First-principles data

[BEEF-vdW] delta-tungsten monocarbide: energy of formation = -0.12 eV per atom [experiment: formation enthalpy -40.2 kJ/mol (298 K)]
[RPA] NdIr2 (Fd-3m), using the r²SCAN-relaxed structure: energy of formation = -0.74 eV per atom [experiment: formation enthalpy -202.8 kJ/mol, or -0.7006 eV/atom (powder, direct synthesis calorimetry)]